We ran r2SCAN meta-GGA on Mg2RhPd (space group Fm-3m) and found that its minimum over directions of the r2SCAN phonon-limited resistivity ρ at 300 K is 3.85 uOhm cm, its ratio of the largest to the smallest principal resistivity calculated with r2SCAN is 1, its phonon-limited resistivity at 77 K from the Ziman formula (r2SCAN) is 0.62 uOhm cm, its phonon-limited temperature coefficient of resistivity α (r2SCAN, 300 K) is 0.36 % per K, its Drude relaxation time at 300 K (r2SCAN) is 39.0 fs and its intraband plasma energy at the r2SCAN level is 5.71 eV.
We ran r2SCAN+rVV10 on Cs6PdAu4H18 (space group I-42m) and found that its volume is 18.3 Å^3/atom.
We ran BEEF-vdW against the same mixture on thorium monoxide (space group Fm-3m) (compare: mixture) and found that its formation energy from competing phases (BEEF-vdW) is 318 meV per atom.
We ran r2SCAN+rVV10 on Tl2Ge2Se5 (space group C2/c) and found that its formation enthalpy is -0.40 eV atom⁻¹.
We ran r2SCAN meta-GGA on Th4SbTe3 (space group Pm-3m) and found that its flat-surface solar absorptance is 42 %, its negative of the ratio of the real to the imaginary part of the permittivity at 800 nm is 1.55, its optical reflectivity at a wavelength of 800 nm is 74 %, its daylight transmittance at a film thickness of 10 nm is 59 %, its difference in reflectivity between polarization directions at a wavelength of 800 nm is 0 points and its ratio of the two largest principal plasma energies (smaller/larger) is 1.
We ran PBEsol with the coupling to phonons on ReRh2 (space group Cmcm) and found that its Sommerfeld constant γ is 6.87 mJ/(mol K²).
We ran r2SCAN+rVV10 on CuBr2Cl5 (space group P2_1/m) and found that its net spin moment is 0.00 Bohr magnetons per atom.
When PbHg2SeS2 (space group R3m) is calculated with HSE06+D3, the calculated bandgap energy is 1.16 eV.
We ran HSE06 hybrid DFT on wadeite-type K2TiSi3O9 and found that its volume is 13.3 Å^3/atom. Experimentally, it has a volume of 13.16 Å³/atom (diffraction).
We ran r2SCAN meta-GGA on Rh4AgIn24Sn4 (space group P4/m) (wavelength: 633, thickness: 10) and found that its minimum plasma energy over polarizations is 2.23 eV, its ratio of the two largest principal plasma energies (smaller/larger) is 1, its optical reflectivity at a wavelength of 633 nm is 69 %, its negative of the ratio of the real to the imaginary part of the permittivity at 633 nm is 0.46, its L* value is 86 and its a* is 1.
When In3P2SCl (space group Pmn2_1) is calculated with HSE06 hybrid DFT, the calculated min. direct gap is 1.75 eV.
When W2CoP3 (space group R-3m) is calculated with r2SCAN meta-GGA, the formation enthalpy is -0.29 eV atom⁻¹.
When KHfF5 (space group Cmcm) is calculated with r2SCAN meta-GGA, the net spin moment is 0.00 Bohr magnetons per atom.
When ReAlSi (space group I4mm) is calculated with r2SCAN+rVV10, the volume is 13.4 Å^3/atom.
When ScSeCl (space group Pmmn) is calculated with HSE06 hybrid DFT, the calculated bandgap energy is 2.29 eV.
We ran phonons alone in r2SCAN, at 300 K on HfAl6 (space group Cmmm) and found that its mean free path of conduction electrons at 300 K with the r2SCAN meta-GGA is 13.2 nm.